## monoclinic Tl₂Np₂O₇ (C2/m)
DFT-r2SCAN results
computed direct gap E_g^dir: 1.20 eV

## monoclinic Na₂CoMnO₄ (P2/m)
DFT-r2SCAN results
D_calc: 4.58 g cm⁻³
ΔE vs. competing phases: 31 meV/atom
cohesive energy E_c: 4.48 eV atom⁻¹

## rhombohedral GdPdAs (R3m)
DFT-r2SCAN results
formation energy per atom: -1.23 eV atom⁻¹

## monoclinic Re₃B (C2/m), NSP calculation
DFT-r2SCAN results
computed bandgap energy: 0.00 eV
experimental value: Re3B (Cmcm): band gap 0 eV (a metal, no gap)

## Na6Ru3O10 (P1), pH: 7
a Pourbaix diagram (r2SCAN, with tabulated energies of ions and oxides) results
ΔG_pbx (pH 7, 1.23 V): 0.31 eV atom⁻¹
fraction of non-O, non-H atoms dissolved or released as gas at pH 7 and 1.23 V: 67 %
volume of O-bearing solid corrosion products normalized to the volume of material consumed (pH 7, 1.23 V): 0.4

## rhombohedral BeGaAsTe (R3m)
DFT-HSE06 results
computed direct gap E_g^dir: 1.73 eV

## cubic Ta₃I₄Cl₃ (Pa3̄)
rev-vdW-DF2 results
decomposition energy for loss of solid I: 0.63 eV per I atom

## LiCeSn (P63mc)
DFT-r2SCAN results
formation energy per atom: -0.71 eV atom⁻¹